With HSE06, we obtain for tetragonal FePdOTe [P4/nmm] (under uniaxial strain of -1.5% in the [110] direction) (remark: doubtful: it relaxed to a cell whose proportions differ from the given one's by over 8%) a net magnetic moment μ of 1.12 μB/atom.
Experimentally, unstrained FeNi3 (Pm-3m) has a saturation moment per atom of 1.183 μB (magnetic induction). With r2SCAN+SOC, we obtain for awaruite (FeNi3) (ε_biax = -1.2% in the (001) plane) a net magnetic moment μ of 1.31 μB/atom.
Calculations on tetragonal Mn2CaP2 [I4/mmm] with TASK yield a net magnetic moment μ of 1.16 μB/atom.
Calculations on cubic Fe7Mn [Fm-3m] with LDA yield a net magnetic moment μ of 0.00 μB/atom.